Computed values

crystal & symmetry & system & functional & remark & result & measured \\
\hline
Ga$_4$In$_2$Te$_3$S$_3$ & Cm & freestanding sheet, 2 layers & r²SCAN+D3(BJ)-ATM & doubtful & ionisation energy 5.82 eV & - \\
Mg3Si2 & P4/mbm & Ge substituting for Si, 1 in 16 & PBEsol & - & energy of substitution -0.22 eV & - \\
NiAs-type TiS & - & vanadium incorporated on the Ti sublattice, 1 in 18 & MS-PBEl & doubtful: it includes the strain energy of another functional's geometry & energy of substitution 1.16 eV & - \\
Nb$_2$SnBaO$_8$(100) slab & C2/m & 9.0 Å film & MACE-MPA-0 (machine-learned potential) & - & surface energy σ 1.32 J m⁻² & - \\
In2SnBr2I2 & C2/m & - & r²SCAN & - & V/N 38.1 Å3/atom & - \\
GaIn$_4$P$_3$Sb$_2$ & F222 & Sn incorporated on the Sb sublattice, 1 in 6 & mBEEF & doubtful: it includes the strain energy of another functional's geometry & energy of substitution 0.82 eV & - \\
TiBa$_2$S$_3$Se(010) slab & Immm & 4.9 Å film & PBEsol & - & electron affinity χ 3.40 eV & - \\
MoWS$_4$ & P$\bar{6}$m2 & Te incorporated on the S sublattice (next to 3 Mo), 1 in 16 & AK13 & - & calculated maximum bandgap in the neighbourhood of the Fermi energy 1.245 eV; calculated energy separation between the highest filled and lowest empty states 1.245 eV & undoped MoWS4 (alloy, P63/mmc): band gap = 1.4 eV (photoluminescence at ambient conditions) \\
double perovskite MnCoY$_2$O$_6$(010) slab & - & 8.3 Å film & HSE12s & doubtful: this k-mesh is coarse for a metal & workfunction 5.70 eV & - \\
delafossite CuAlO2 & R-3m & (11-20) surface, 8.5 Å film & r²SCAN & - & surface energy σ 1.53 J m⁻² & - \\
Ga$_4$PAs$_3$ & P$\bar{4}$m2 & Ge incorporated on the P sublattice, 1 in 4 & BEEF-vdW & - & calculated maximum bandgap in the neighbourhood of the Fermi energy 0.626 eV; calculated energy separation between the highest filled and lowest empty states 0.000 eV & Ga4PAs3 (alloy, F-43m): band gap = 1.72 eV (film, photoluminescence) \\
Sb$_3$AsSe$_6$ & P2$_1$/m & freestanding sheet, 2 layers & rVV10 & - & cleavage energy 0.63 J m⁻² & - \\
WSTe & P$\bar{6}$m2 & neutral W vacancy (next to 6 S), 24-atom cell & LDA & - & largest local spin magnetic moment μ$_{spin}$ 0.000 μ_B & - \\
CdMgS$_2$(010) slab & Pna2$_1$ & 12.2 Å film & TPSS & - & electron affinity χ 3.64 eV & - \\
Sc$_2$Se$_3$ & R$\bar{3}$m & freestanding sheet, 1 layer & SevenNet-0+D3(BJ) (machine-learned potential) & - & E$_{form}$ -1.67 eV atom⁻¹ & - \\
pyrochlore Mn$_2$Sb$_2$O$_7$ & - & - & r²SCAN+rVV10 & not the ground state & largest local spin magnetic moment μ$_{spin}$ 4.466 μ_B & - \\
VWTa$_2$S$_8$ & P3m1 & - & HSE06+D3(BJ) & - & largest local spin magnetic moment μ$_{spin}$ 1.136 μ_B & - \\
Zn$_2$AuCa(001) slab & Cmcm & 10.2 Å film & r²SCAN & - & workfunction 3.89 eV & - \\
AlNb$_3$C$_2$N$_2$ & P3m1 & neutral Al-on-Nb antisite (next to 1 C and 3 N), 32-atom cell & r²SCAN & - & electronic density of states near the Fermi level (within about 0.4 eV) 0.307 states/eV per atom & - \\
Ti$_2$CF$_2$ & - & freestanding sheet & PBEsol & - & workfunction 4.67 eV & - \\
RhCo3 & Pm-3m & Au substituting for Rh, 1 in 8 & PBEsol & - & lattice constant a 3.579 angstrom; average of the 12 shortest interatomic distances from the doping site 2.564 angstrom; change in average atomic volume 0.842 % & - \\
InGaSTe & - & neutral Te-on-S antisite in a sheet, 36-atom cell & HISS & doubtful & electron affinity χ 3.89 eV & - \\
YWN3 & Pmc21 & (010) surface, 5.9 Å film & HISS & - & calculated minimum direct band gap 3.446 eV & - \\
Ni$_3$Pd$_4$TiGe$_4$ & P$\bar{4}$2m & - & r²SCAN & - & electronic density of states near the Fermi level (within about 0.4 eV) 0.652 states/eV per atom; spin polarization near E$_F$ 1.89 %; largest local spin magnetic moment μ$_{spin}$ 0.416 μ_B & - \\
Ba3SiO5 & I4/mcm & Cs substituting for Ba (8-fold site), 1 in 12 & r²SCAN & - & energy of substitution 4.33 eV & - \\
fluorite-type In$_2$Au & - & Si incorporated on the Au sublattice, 1 in 8 & HSE06 & doubtful & energy of substitution 1.64 eV & - \\
In6P4AsSb & C2 & neutral P vacancy (site 2 of 4), 36-atom cell, from the pure elements & r²SCAN & - & E$_f$ 2.69 eV & - \\
Sr$_4$PBr$_5$ & C2/m & - & MACE-MPA-0+D3(BJ) (machine-learned potential) & - & E$_{form}$ -2.15 eV atom⁻¹ & - \\
Y3Au4Ga2 & C2/m & (010) surface, 9.0 Å film & HSE06 & doubtful: it includes the strain energy of another functional's geometry & surface energy σ 1.39 J m⁻² & - \\
NiY$_2$Ge$_6$ & Pm & Hf incorporated on the Y sublattice (10-fold site), 1 in 8 & HSE06 & - & energy of substitution 1.02 eV & - \\
Al$_2$B$_2$N$_3$As(010) slab & Cm & 5.3 Å film & optB88-vdW & - & electron affinity χ 3.99 eV & - \\
Sc2In3 & P4/m & - & PBEsol & without LO-TO splitting & maximum zone-center phonon frequency (no LO-TO splitting) 212 cm-1 & - \\